Relaxed structures from a DFT study of Bi on Si's site in HfSiO4 (I41/amd)

They can include metastable forms and reference structures, such as a clean host or a free molecule. Learned potentials proposed many of the starting structures, and made any amorphous part.

A periodic cell (BiHf42O168Si41, charge -2, atomic moments summing to 0.8 μB), relaxed in r2SCAN:
252
Lattice="-13.1625 0 5.9708 -6.5812 -13.1625 0 3.2906 3.2906 14.927" pbc="T T T"
O -4.445 -8.027 0.285
O -5.978 -10.096 0.655
Si -3.281 -4.928 0.743
O -6.489 -12.713 0.982
O -9.907 -12.751 1.842
O -3.26 -6.136 1.832
O -3.287 -3.71 1.82
Bi -7.143 -10.951 2.237
Si -6.572 -4.927 2.227
Hf -3.284 -1.632 2.256
O -7.803 -8.162 2.619
O -5.344 -8.188 2.632
O -5.373 -1.666 2.64
O -1.225 -1.603 2.695
O -7.791 -4.943 3.305
O -5.359 -4.936 3.308
O -11.981 -11.535 3.357
Si -6.573 -8.261 3.701
Hf -9.868 -4.946 3.73
Hf -3.278 -4.949 3.717
Si -6.577 -1.653 3.733
O -8.002 -12.112 3.819
Hf -9.922 -11.581 3.896
O -3.28 -7.011 4.146
O -9.864 -2.881 4.137
O -9.838 -9.453 4.163
O -9.872 -7.018 4.151
O -3.279 -2.899 4.162
O -3.484 -0.489 4.191
O -13.153 -9.442 4.814
O -13.155 -7.005 4.812
O -6.573 -7.026 4.786
O -6.579 -2.874 4.806
O -6.585 -0.442 4.822
O -6.611 -9.433 4.854
O 0.146 -0.538 4.927
Hf -13.187 -11.52 5.24
Si -9.863 -8.233 5.236
Hf -6.579 -4.961 5.21
Hf -13.156 -4.914 5.244
Si -9.863 -1.656 5.209
Si -3.327 -1.694 5.25
Hf -6.606 -11.604 5.271
O -17.57 -11.671 5.517
O -11.08 -4.939 5.634
O -8.654 -4.944 5.63
O -4.509 -4.945 5.631
O -2.068 -4.948 5.633
O -15.212 -11.508 5.662
O -11.13 -11.523 5.708
O -8.691 -11.373 5.857
O -15.202 -8.239 6.284
O -11.087 -8.233 6.308
O -8.667 -8.216 6.335
O -4.499 -8.23 6.307
O -11.073 -1.656 6.286
O -8.652 -1.647 6.294
O -2.087 -1.633 6.303
O -4.523 -1.704 6.35
Si -16.471 -11.536 6.707
Hf -6.585 -8.251 6.705
Hf -13.153 -8.226 6.725
Si -9.868 -4.931 6.714
Si -3.289 -4.941 6.702
Hf -6.596 -1.653 6.727
Hf -13.151 -1.511 6.698
Si -9.94 -11.479 6.822
O -13.167 -10.3 7.148
O -13.156 -6.153 7.132
O -6.596 -6.163 7.109
O -13.16 -3.713 7.125
O -6.603 -3.727 7.116
O -6.597 0.421 7.147
O -6.563 -10.291 7.178
O -0.018 0.408 7.179
O -16.508 -10.291 7.752
O -3.285 -6.155 7.779
O -9.876 -6.143 7.799
O -9.865 -3.715 7.793
O -3.282 -3.724 7.783
O -9.885 0.422 7.799
O -9.994 -10.276 7.903
O -3.356 0.436 7.857
Si -13.2 -11.52 8.228
Hf -16.464 -8.231 8.19
Hf -9.874 -8.21 8.236
Hf -3.291 -8.23 8.201
Si -13.158 -4.921 8.2
Si -6.597 -4.948 8.186
Hf -9.89 -1.631 8.207
Hf -3.3 -1.635 8.22
Si -0.016 1.647 8.231
O -14.383 -8.229 8.622
O -11.948 -8.209 8.635
O -7.805 -8.227 8.636
O -5.36 -8.223 8.625
O -7.809 -1.653 8.621
O -5.376 -1.652 8.638
O -11.94 -1.646 8.62
O -1.223 -1.645 8.624
O -5.371 -4.942 9.244
O -14.411 -11.515 9.299
O -11.981 -11.527 9.315
O -14.371 -4.946 9.286
O -11.941 -4.944 9.287
O -7.805 -4.942 9.278
O 1.21 1.636 9.301
O -1.238 1.654 9.306
O -18.557 -11.609 9.463
Hf -16.595 -11.53 9.723
Hf -9.905 -11.502 9.747
Si -13.171 -8.226 9.703
Si -6.579 -8.227 9.701
Hf -9.877 -4.926 9.698
Hf -3.293 -4.92 9.655
Si -13.144 -1.645 9.713
Si -6.599 -1.645 9.704
Si -0.004 -1.639 9.698
O -16.471 -9.444 10.108
O -9.866 -6.996 10.128
O -3.297 -6.994 10.095
O -9.877 -2.871 10.123
O -3.279 -2.836 10.09
O -9.867 -0.447 10.132
O -3.292 -0.414 10.132
O -9.865 -9.427 10.158
O -13.161 -9.439 10.786
O -6.585 -9.445 10.777
O -13.168 -7.014 10.784
O -6.577 -7.001 10.767
O -13.17 -2.904 10.759
O -6.604 -2.863 10.778
O -6.593 -0.435 10.788
O -0.005 -0.425 10.78
Hf -13.199 -11.518 11.18
Si -16.453 -8.235 11.188
Si -9.862 -8.204 11.218
Si -3.295 -8.215 11.172
Hf -13.161 -4.944 11.185
Hf -6.591 -4.934 11.169
Si -9.866 -1.658 11.207
Si -3.285 -1.637 11.193
Hf -0.003 1.653 11.198
O -2.074 -4.876 11.545
O -4.523 -4.813 11.5
O -15.229 -11.518 11.638
O -11.087 -4.941 11.614
O -8.659 -4.926 11.606
O 2.077 1.617 11.581
O -4.518 1.656 11.623
O -2.08 1.653 11.625
O -17.668 -11.536 11.694
O -4.519 -8.246 12.225
O -15.234 -8.238 12.269
O -11.084 -8.206 12.287
O -8.647 -8.204 12.296
O -11.057 -1.692 12.315
O -8.643 -1.653 12.281
O -4.505 -1.639 12.266
O -2.065 -1.632 12.267
Si -3.321 -4.867 12.582
Hf -13.156 -8.231 12.685
Hf -6.559 -8.218 12.697
Si -9.869 -4.937 12.691
Hf -13.149 -1.667 12.695
Hf -6.577 -1.647 12.684
Hf 0.012 -1.635 12.678
Si -9.851 1.636 12.718
Si -3.299 1.662 12.697
O -13.157 -10.298 13.104
O -6.58 -10.302 13.096
O -13.151 -6.163 13.099
O -6.588 -6.136 13.069
O -13.154 -3.732 13.094
O -6.565 -3.715 13.101
O -6.576 0.424 13.102
O 0.014 0.435 13.102
O -3.437 -6.113 13.55
O -3.279 -3.672 13.696
O -16.43 -10.305 13.793
O -9.872 -10.286 13.775
O -9.863 -6.151 13.774
O -9.86 -3.729 13.778
O -9.844 0.418 13.797
O -3.294 0.442 13.769
Hf -3.208 -8.207 14.135
Hf -9.849 -8.22 14.194
Si -13.149 -4.946 14.172
Si -6.57 -4.941 14.171
Hf -9.864 -1.656 14.189
Hf -3.28 -1.614 14.176
Si -6.572 1.644 14.175
Si 0.007 1.652 14.185
O -14.373 -8.22 14.586
O -11.936 -8.224 14.596
O -7.785 -8.226 14.619
O -5.376 -8.195 14.55
O -7.788 -1.653 14.593
O -11.941 -1.65 14.603
O -5.357 -1.641 14.588
O -1.203 -1.631 14.583
O -5.35 -4.966 15.244
O -14.37 -4.939 15.238
O -11.935 -4.937 15.255
O -7.787 -4.935 15.254
O -7.785 1.641 15.255
O -5.356 1.645 15.255
O -1.22 1.643 15.252
O 1.215 1.664 15.266
Hf -3.222 -4.886 15.51
Si -13.157 -8.222 15.667
Si -6.549 -8.232 15.701
Hf -9.858 -4.94 15.677
Si -6.571 -1.649 15.669
Hf -9.867 1.638 15.672
Hf -3.282 1.654 15.683
O -3.267 -2.818 16.044
O -16.441 -9.439 16.072
O -9.872 -9.439 16.096
O -9.862 -7.01 16.098
O -9.863 -2.871 16.092
O -9.864 -0.444 16.088
O -3.29 -0.409 16.086
O -13.16 -9.446 16.736
O -13.156 -7 16.738
O -13.161 -2.857 16.738
O -6.578 -2.865 16.747
O -6.569 -0.436 16.748
O -6.634 -7.004 16.788
Hf -13.157 -4.93 17.15
Si -9.873 -8.227 17.179
Hf -6.581 -4.933 17.167
Si -9.863 -1.654 17.172
Hf -6.57 1.639 17.153
O -8.647 1.609 17.548
O -11.077 -4.945 17.576
O -8.65 -4.931 17.582
O -4.501 1.643 17.577
O -15.22 -8.207 18.194
O -11.1 -8.223 18.245
O -8.643 -1.653 18.244
O -11.084 -1.645 18.241
Hf -13.152 -8.242 18.645
Si -9.865 1.616 18.629
Si -9.866 -4.933 18.664
O -13.101 -3.705 19.022
O -6.543 2.827 19.028
O -13.178 -6.141 19.069
O -9.857 2.854 19.648
O -9.87 0.413 19.712
Si -13.115 -4.9 20.122
O -11.943 -1.647 20.556

A periodic cell (BiHf42O168Si41, atomic moments summing to 0.9 μB), relaxed in r2SCAN:
252
Lattice="-13.1625 0 5.9708 -6.5812 -13.1625 0 3.2906 3.2906 14.927" pbc="T T T"
O -4.522 -8.231 0.313
Si -3.295 -4.935 0.745
O -6.619 -12.736 0.966
O -9.858 -12.727 1.833
O -3.308 -6.16 1.819
O -3.292 -3.721 1.827
Bi -6.242 -11.172 2.241
Si -6.584 -4.901 2.239
Hf -3.278 -1.636 2.241
O -5.394 -8.309 2.605
O -7.81 -8.227 2.643
O -1.21 -1.629 2.648
O -5.356 -1.632 2.658
O -11.949 -11.508 3.325
O -7.797 -4.926 3.32
O -5.366 -4.929 3.313
O -7.803 -11.555 3.516
Si -6.593 -8.238 3.72
Hf -9.876 -4.936 3.735
Hf -3.291 -4.935 3.727
Si -6.573 -1.638 3.737
Hf -9.845 -11.521 3.759
O -9.878 -9.445 4.14
O -9.872 -7.01 4.147
O -3.32 -7.027 4.134
O -9.871 -2.857 4.147
O -3.284 -2.865 4.145
O -3.293 -0.433 4.158
O -6.538 -9.482 4.782
O -13.17 -9.442 4.815
O -13.167 -7.015 4.816
O -6.568 -7.024 4.796
O -6.577 -2.861 4.809
O -6.585 -0.425 4.819
O -0.089 -0.5 4.91
Hf -13.163 -11.516 5.227
Si -9.872 -8.231 5.22
Hf -13.163 -4.938 5.235
Hf -6.586 -4.936 5.217
Si -3.292 -1.652 5.231
Si -9.876 -1.643 5.231
Hf -6.587 -11.586 5.35
O -11.089 -4.937 5.64
O -8.657 -4.937 5.636
O -4.511 -4.938 5.626
O -2.077 -4.944 5.626
O -17.71 -11.472 5.667
O -15.252 -11.502 5.651
O -11.102 -11.512 5.65
O -8.669 -11.525 5.713
O -15.254 -8.253 6.311
O -11.087 -8.231 6.305
O -8.649 -8.241 6.294
O -4.507 -8.236 6.316
O -11.089 -1.651 6.312
O -2.091 -1.671 6.329
O -8.657 -1.645 6.305
O -4.515 -1.648 6.303
Si -16.466 -11.529 6.728
Si -9.902 -11.516 6.746
Hf -13.163 -8.229 6.714
Hf -6.579 -8.236 6.715
Si -9.873 -4.935 6.717
Si -3.294 -4.937 6.703
Hf -13.164 -1.617 6.698
Hf -6.585 -1.648 6.719
O -13.16 -10.301 7.137
O -13.17 -6.16 7.13
O -6.59 -6.161 7.115
O -13.161 -3.72 7.135
O -6.588 -3.727 7.116
O -6.575 0.429 7.134
O -6.597 -10.298 7.165
O -0.001 0.414 7.188
O -16.538 -10.329 7.842
O -9.893 -10.297 7.821
O -9.872 -6.156 7.791
O -3.292 -6.151 7.78
O -9.876 -3.72 7.799
O -3.298 -3.721 7.785
O -9.874 0.417 7.805
O -3.315 0.429 7.82
Si -13.133 -11.52 8.211
Hf -16.458 -8.229 8.208
Hf -9.875 -8.227 8.211
Hf -3.287 -8.221 8.212
Si -13.166 -4.938 8.206
Si -6.592 -4.943 8.195
Hf -9.871 -1.647 8.223
Hf -3.292 -1.639 8.211
Si 0.011 1.65 8.245
O -14.391 -8.246 8.625
O -11.955 -8.23 8.621
O -7.8 -8.221 8.617
O -5.366 -8.225 8.622
O -7.792 -1.653 8.612
O -1.212 -1.656 8.629
O -5.365 -1.64 8.62
O -11.944 -1.598 8.652
O -14.34 -11.521 9.3
O -11.925 -11.515 9.297
O -14.386 -4.954 9.282
O -11.95 -4.953 9.285
O -7.805 -4.939 9.279
O -5.372 -4.941 9.263
O -1.209 1.647 9.312
O 1.239 1.656 9.299
O -18.334 -11.989 9.731
Hf -9.858 -11.51 9.713
Si -13.169 -8.237 9.701
Si -6.585 -8.224 9.699
Hf -9.879 -4.941 9.7
Hf -3.292 -4.913 9.663
Si -13.173 -1.645 9.72
Si -6.581 -1.64 9.698
Si 0.007 -1.644 9.704
Hf -16.344 -11.548 9.827
O -16.46 -9.459 10.134
O -9.872 -9.438 10.123
O -9.879 -7.011 10.111
O -3.284 -6.99 10.098
O -9.881 -2.878 10.125
O -3.296 -2.838 10.095
O -9.742 -0.46 10.149
O -3.284 -0.412 10.119
O -13.162 -9.453 10.784
O -6.591 -9.441 10.777
O -13.173 -7.021 10.777
O -6.591 -7.005 10.774
O -13.159 -2.894 10.765
O -6.587 -2.857 10.771
O -6.578 -0.426 10.784
O 0.007 -0.428 10.782
Si -16.461 -8.233 11.201
Si -9.883 -8.22 11.197
Si -3.288 -8.211 11.166
Hf -13.161 -4.948 11.185
Hf -6.589 -4.928 11.174
Si -9.851 -1.672 11.216
Si -3.287 -1.631 11.187
Hf -6.534 1.643 11.207
Hf 0.01 1.644 11.201
O -4.513 -4.867 11.549
O -2.064 -4.844 11.534
O -11.092 -4.946 11.604
O -8.661 -4.943 11.603
O 2.081 1.613 11.596
O -4.489 1.658 11.617
O -2.064 1.654 11.615
O -15.189 -11.521 11.655
O -17.64 -11.462 11.787
O -4.524 -8.218 12.222
O -15.237 -8.226 12.272
O -11.098 -8.223 12.274
O -8.668 -8.216 12.277
O -8.647 -1.677 12.305
O -11.082 -1.636 12.279
O -4.503 -1.626 12.268
O -2.071 -1.629 12.267
Si -3.281 -4.867 12.6
Hf -13.164 -8.23 12.688
Hf -6.61 -8.231 12.678
Si -9.877 -4.939 12.685
Hf -13.168 -1.674 12.699
Hf -6.578 -1.645 12.689
Hf 0.004 -1.646 12.686
Si -3.272 1.668 12.695
Si -9.806 1.653 12.768
O -13.14 -10.301 13.11
O -6.598 -10.317 13.079
O -13.155 -6.164 13.092
O -6.571 -6.145 13.095
O -13.154 -3.734 13.089
O -6.612 -3.712 13.069
O -6.556 0.43 13.11
O 0.004 0.422 13.104
O -3.234 -6.117 13.587
O -3.292 -3.669 13.715
O -16.359 -10.29 13.829
O -9.863 -10.283 13.774
O -9.88 -6.152 13.767
O -9.878 -3.725 13.767
O -9.801 0.422 13.82
O -3.278 0.451 13.77
Hf -3.358 -8.228 14.058
Hf -9.88 -8.214 14.189
Si -13.156 -4.948 14.168
Si -6.606 -4.916 14.159
Hf -9.861 -1.655 14.198
Hf -3.289 -1.593 14.169
Si -6.557 1.646 14.191
Si 0.001 1.644 14.177
O -5.435 -8.315 14.499
O -14.376 -8.222 14.593
O -11.948 -8.226 14.598
O -7.827 -8.218 14.609
O -11.939 -1.654 14.597
O -7.787 -1.652 14.604
O -5.357 -1.641 14.594
O -1.221 -1.638 14.591
O -14.377 -4.939 15.233
O -5.395 -4.805 15.226
O -11.947 -4.94 15.256
O -7.812 -4.945 15.251
O -7.766 1.644 15.277
O 1.216 1.64 15.253
O -5.342 1.651 15.268
O -1.211 1.657 15.262
Hf -3.321 -4.821 15.544
O -3.76 -6.811 15.643
Si -13.164 -8.226 15.676
Si -6.58 -8.237 15.659
Hf -9.875 -4.939 15.673
Si -6.571 -1.644 15.679
Hf -9.846 1.639 15.694
Hf -3.278 1.671 15.686
O -16.45 -9.438 16.086
O -9.881 -9.432 16.098
O -9.887 -7.003 16.096
O -9.868 -2.872 16.092
O -3.293 -2.814 16.075
O -9.868 -0.443 16.1
O -3.288 -0.395 16.091
O -6.534 -7.008 16.727
O -13.159 -9.44 16.759
O -13.167 -7.007 16.751
O -13.151 -2.859 16.754
O -6.585 -2.854 16.766
O -6.566 -0.426 16.758
Hf -13.158 -4.929 17.149
Si -9.875 -8.217 17.178
Hf -6.582 -4.935 17.156
Si -9.87 -1.658 17.175
Hf -6.568 1.646 17.171
O -11.088 -4.933 17.579
O -8.654 -4.94 17.581
O -8.646 1.615 17.567
O -4.501 1.658 17.589
O -15.236 -8.231 18.215
O -11.096 -8.221 18.256
O -11.087 -1.656 18.253
O -8.655 -1.655 18.254
Si -9.866 1.611 18.642
Hf -13.171 -8.219 18.66
Si -9.871 -4.937 18.659
O -13.172 -6.149 19.055
O -13.163 -3.717 19.072
O -6.595 2.872 19.085
O -9.866 0.414 19.738
O -9.876 2.85 19.667
Si -13.169 -4.94 20.141
O -11.949 -1.652 20.567

A periodic cell (BiHf42O168Si41, charge -5), relaxed in r2SCAN:
252
Lattice="-13.1625 0 5.9708 -6.5812 -13.1625 0 3.2906 3.2906 14.927" pbc="T T T"
O -4.521 -8.197 0.299
Si -3.31 -4.982 0.754
O -6.549 -10.241 1.03
O -9.993 -12.787 1.754
O -3.322 -6.201 1.826
O -3.343 -3.772 1.841
Bi -7.33 -12.299 2.245
Si -6.591 -4.97 2.222
Hf -3.312 -1.696 2.243
O -7.847 -8.065 2.565
O -5.389 -1.682 2.642
O -5.461 -8.37 2.659
O -1.29 -1.896 2.742
O -11.917 -11.525 3.339
O -7.817 -4.962 3.292
O -5.392 -5.008 3.324
Hf -9.782 -11.397 3.725
Hf -3.308 -4.983 3.723
Hf -9.878 -4.938 3.725
Si -6.592 -1.69 3.738
Si -6.744 -8.617 3.754
O -7.674 -10.083 3.882
O -10.107 -9.381 4.135
O -3.322 -7.036 4.14
O -9.838 -2.87 4.114
O -3.299 -0.446 4.106
O -9.887 -6.978 4.17
O -3.37 -2.903 4.169
O -13.2 -9.44 4.807
O -6.757 -7.16 4.784
O -13.179 -7.003 4.824
O -6.584 -2.921 4.795
O -6.58 -0.468 4.814
O 0.045 -0.485 4.917
Hf -6.535 -11.368 5.114
O -5.917 -9.34 5.065
Si -9.918 -8.209 5.232
Hf -6.607 -5.083 5.179
Hf -13.168 -4.901 5.243
Si -9.848 -1.673 5.219
Si -3.304 -1.645 5.201
Hf -13.255 -11.547 5.253
O -8.694 -11.593 5.607
O -4.526 -5.002 5.643
O -11.087 -4.93 5.644
O -8.661 -4.939 5.629
O -2.085 -4.949 5.629
O -15.371 -11.687 5.665
O -11.152 -11.522 5.676
O -15.261 -8.26 6.311
O -8.686 -8.304 6.296
O -11.12 -8.195 6.332
O -11.018 -1.867 6.317
O -8.619 -1.666 6.279
O -2.092 -1.668 6.294
O -4.512 -1.631 6.298
O -4.395 -8.052 6.43
O -18.315 -12.599 6.61
Si -16.827 -11.684 6.695
Si -9.9 -11.546 6.695
Hf -13.211 -8.229 6.731
Hf -6.516 -8.245 6.69
Si -9.868 -4.944 6.719
Si -3.3 -4.946 6.709
Hf -6.58 -1.675 6.704
Hf -13.022 -1.51 6.755
O -13.225 -10.318 7.123
O -6.593 -6.165 7.108
O -13.18 -6.14 7.14
O -13.152 -3.699 7.105
O -6.582 -3.735 7.12
O -6.605 0.402 7.15
O -6.651 -10.291 7.181
O -0.024 0.395 7.197
O -16.614 -10.406 7.803
O -9.873 -10.328 7.79
O -9.872 -6.176 7.782
O -3.235 -6.123 7.829
O -9.824 -3.76 7.828
O -3.313 -3.714 7.772
O -3.295 0.415 7.8
O -9.705 0.374 7.887
Si -13.208 -11.529 8.215
Hf -16.583 -8.355 8.213
Hf -9.876 -8.253 8.193
Hf -3.269 -8.211 8.233
Si -13.173 -4.9 8.198
Si -6.584 -4.948 8.188
Hf -9.848 -1.636 8.235
Hf -3.288 -1.645 8.19
Si -0.026 1.635 8.215
O -14.416 -8.251 8.624
O -11.971 -8.241 8.624
O -7.825 -8.218 8.637
O -5.362 -8.223 8.646
O -7.778 -1.693 8.625
O -5.351 -1.654 8.625
O -1.231 -1.654 8.635
O -11.904 -1.739 8.659
O -14.37 -11.495 9.337
O -11.951 -11.519 9.264
O -7.791 -4.96 9.283
O -5.362 -4.952 9.258
O -14.389 -4.933 9.282
O -11.952 -4.931 9.28
O -1.233 1.633 9.318
O 1.204 1.656 9.295
O -18.538 -11.554 9.406
Hf -16.582 -11.553 9.686
Si -13.196 -8.228 9.696
Si -6.599 -8.231 9.697
Hf -9.875 -4.946 9.693
Hf -3.283 -4.932 9.691
Si -6.568 -1.655 9.699
Si -13.172 -1.612 9.7
Si -0.008 -1.629 9.701
Hf -3.306 1.641 9.691
O -9.884 -9.452 10.113
O -9.886 -7.017 10.111
O -3.269 -7.002 10.121
O -3.288 -2.851 10.101
O -3.299 -0.423 10.112
O -16.438 -9.463 10.151
O -9.846 -2.9 10.152
O -9.864 -0.471 10.156
O -6.612 -9.452 10.772
O -13.149 -9.435 10.79
O -13.172 -7.003 10.769
O -6.594 -7.005 10.764
O -13.128 -2.871 10.784
O -6.574 -2.87 10.774
O -6.575 -0.438 10.778
O -0.006 -0.414 10.782
Hf -13.194 -11.509 11.176
Si -16.453 -8.232 11.212
Si -9.872 -8.232 11.19
Si -3.29 -8.23 11.207
Hf -13.169 -4.91 11.183
Hf -6.585 -4.945 11.176
Si -9.866 -1.677 11.221
Si -3.292 -1.639 11.187
Hf -0.01 1.659 11.202
O -11.096 -4.95 11.609
O -8.665 -4.945 11.602
O -4.514 -4.889 11.553
O -2.071 -4.899 11.577
O -4.517 1.643 11.603
O -2.085 1.639 11.622
O 2.061 1.67 11.604
O -17.655 -11.573 11.695
O -15.201 -11.534 11.665
O -4.545 -8.235 12.204
O -15.195 -8.242 12.259
O -11.087 -8.228 12.268
O -8.66 -8.231 12.269
O -11.062 -1.683 12.321
O -8.641 -1.657 12.29
O -4.514 -1.635 12.257
O -2.072 -1.62 12.258
Si -3.302 -4.897 12.648
Hf -13.154 -8.226 12.683
Hf -6.547 -8.218 12.69
Si -9.878 -4.942 12.686
Hf -13.16 -1.616 12.671
Hf -6.578 -1.638 12.684
Hf -0.003 -1.631 12.694
Si -9.847 1.635 12.716
Si -3.307 1.64 12.691
O -13.147 -10.295 13.112
O -6.593 -10.308 13.111
O -13.158 -6.153 13.098
O -6.622 -6.123 13.055
O -13.168 -3.72 13.092
O -6.6 -3.703 13.081
O -6.576 0.426 13.113
O 0.029 0.434 13.108
O -3.346 -6.125 13.659
O -3.307 -3.67 13.699
O -16.437 -10.296 13.784
O -9.88 -10.303 13.769
O -9.881 -6.157 13.765
O -9.87 -3.725 13.765
O -9.841 0.427 13.814
O -3.311 0.424 13.77
Hf -9.852 -8.228 14.186
Si -13.16 -4.93 14.168
Si -6.608 -4.926 14.153
Hf -3.29 -1.664 14.189
Hf -9.877 -1.643 14.194
Si -6.579 1.648 14.185
Si 0.029 1.645 14.203
Hf -3.141 -8.149 14.329
O -5.422 -8.157 14.494
O -14.356 -8.224 14.593
O -11.927 -8.221 14.588
O -7.818 -8.203 14.598
O -11.941 -1.644 14.616
O -7.804 -1.636 14.592
O -5.375 -1.639 14.589
O -1.218 -1.631 14.581
O -14.373 -4.915 15.246
O -11.94 -4.92 15.244
O -7.825 -4.916 15.231
O -5.403 -4.921 15.216
O -1.224 1.595 15.245
O -5.361 1.643 15.261
O 1.229 1.637 15.299
O -7.795 1.655 15.267
Si -13.139 -8.224 15.675
Si -6.559 -8.22 15.658
Hf -3.321 -5.035 15.678
Hf -9.867 -4.931 15.686
Si -6.591 -1.628 15.669
Hf -3.29 1.64 15.68
Hf -9.884 1.664 15.685
O -3.266 -2.837 16.029
O -16.454 -9.435 16.072
O -9.868 -9.443 16.097
O -9.869 -7.007 16.105
O -9.872 -2.843 16.078
O -9.877 -0.416 16.112
O -3.3 -0.422 16.108
O -13.127 -9.447 16.734
O -13.139 -6.987 16.721
O -6.636 -6.985 16.732
O -6.62 -2.839 16.746
O -6.592 -0.41 16.739
O -13.163 -2.84 16.755
Hf -6.562 -4.916 17.145
Si -9.832 -8.229 17.19
Hf -13.145 -4.909 17.152
Si -9.877 -1.641 17.177
Hf -6.599 1.672 17.177
O -11.07 -4.878 17.549
O -8.676 -4.891 17.562
O -4.521 1.649 17.586
O -8.678 1.676 17.583
O -15.207 -8.277 18.194
O -11.099 -1.653 18.247
O -8.658 -1.654 18.247
O -11.064 -8.226 18.265
Hf -13.157 -8.152 18.692
Si -9.876 -4.923 18.662
Si -9.896 1.669 18.677
O -12.997 -6.034 18.949
O -13.176 -3.671 19.089
O -6.65 2.849 19.083
O -9.871 0.405 19.684
O -9.936 2.858 19.776
Si -13.164 -4.928 20.137
O -14.263 -7.579 20.314
O -11.955 -1.653 20.582
